SevenNet-l3i5 (machine-learned potential) predicts that Na6CO in P-6m2, #187 has a volume of 18 Å³ per atom. DFT (PBE) predicts that V2S5 (vanadium pentasulfide) in Cmmm, #65 has a volume of 22 Å³ per atom. DFT (PBEsol) gives HfZr6TiN8 in P2/m (-1.5% uniaxial strain along [010]) a volume of 11 Å³ per atom. Stillinger-Weber (force field) predicts that ordered HgS0.5Se0.5 in P3m1, #156 (uniaxial strain ∥ [0001]: -1%) has a volume of 26 Å³ per atom. PBE+U predicts that Li3Co3OF7 in Cm has a volume of 11 Å³ per atom. PET-OMat-S (machine-learned potential) gives Na2Mn2AsSb in P4mm (+2.4% uniaxial strain along [110]) a volume of 21 Å³ per atom. r2SCAN meta-GGA predicts that Li2CrO4 (lithium chromate) in Cmcm, #63 has a volume of 11 Å³ per atom. In experiments on Li2CrO4 (R-3), the volume is 12.68 Å³/atom (diffraction). PET-OMat-S (machine-learned potential) predicts that HgZnGaP2 in P2/m, #10 has a volume of 19 Å³ per atom. DFT (PBEsol) gives ordered Ge1.5Si1.5N4 in R3, #146 a volume of 10 Å³ per atom. PBE+D4 predicts that monteponite (cadmium oxide) has a volume of 13 Å³ per atom. In the lab, it shows a volume of 12.95 Å³/atom (diffraction). r2SCAN meta-GGA gives ordered Si0.125Ge0.875 in P3m1, #156 a volume of 22 Å³ per atom. DFT (PBEsol) gives SnGe5Se6 in Pm, #6 (-0.5% equibiaxial strain in (001)) a volume of 23 Å³ per atom. DFT (PBEsol) gives SiC in P63mc a volume of 10 Å³ per atom. Experiment gives SiC (51-layer polytype, R3m) a volume of 10.34 Å³/atom (diffraction). DFT (PBEsol) predicts that PbTiO2Te in Pmm2, #25 has a volume of 20 Å³ per atom. PET-OMAD-S (machine-learned potential) gives ordered In0.75Al0.25N in Cm, #8 (+0.75% equibiaxial strain in (001)) a volume of 14 Å³ per atom. revPBE+D3(BJ) predicts that Rb2CdSnIBr5 in Pmmm, #47 has a volume of 38 Å³ per atom.